* MgPt2In (No. 123): HSE06 density of states within about 0.2 eV of the Fermi level 0.224 states/eV per atom, elastic constant C11 158.2 GPa, elastic constant C12 163.3 GPa, elastic constant C13 98.65 GPa, elastic constant C33 272.4 GPa, elastic constant C44 69.16 GPa
* Na2YScS4 (P-3m1): MS-PBEl mean electron effective mass 0.73 m_e
* PbSnO3 (No. 148), at p = 6 GPa: LDA volume 14.3 Å³/atom; vs experimental value: PbSnO3 (Fd-3m) at ambient pressure: volume 15.39 Å³/atom (diffraction)
* 4H-SnS2 (No. 186), biaxially strained by +2% in the (0001) plane, cell otherwise fixed: PET-MAD-S 1.6+D3(BJ) (machine-learned potential) energy relative to the unstrained cell 9.657 meV/atom, mean in-plane stress, positive in tension 3.238 GPa
* Sr5MgN2Sb2 (I4/mmm): r2SCAN computed band gap 0.42 eV
* AgCuAl2S4 (I-42m): LDA lowest optical phonon at the zone centre (negative if imaginary) 71.83 cm⁻¹
* Ga2Si2O7 (No. 227), at the lattice parameters of In2Si2O7: r2SCAN lowest optical phonon at the zone centre (negative if imaginary) -157.0 cm⁻¹
* PbBrCl (No. 11): rVV10 volume 31.5 Å³/atom
* Hf2Ti2Al3 (No. 191): r2SCAN+rVV10 volume 17.4 Å³/atom
* Zr2CS MAX phase (P63/mmc), +3% biaxial strain in the (10-10) plane, other dimensions held: r2SCAN mean distance to the nearest neighbour 2.441 Å, shortest distance from Zr to its first shell of neighbours 2.336 Å, longest distance from Zr to its first shell of neighbours 2.373 Å
* Ca2CoO3 (Immm): CHGNet 0.3.0 (machine-learned potential) volume 12.9 Å³/atom; vs experimental value: Ca2CoO3 (Cm): volume 19.71 Å³/atom (diffraction)
* Hf6W3Pd2Au (No. 65): WC (remark: doubtful: it includes the strain energy of another functional's geometry) energy of mixing from Hf2WPd and Hf2WAu in the P4/mmm structure 4.190 meV/atom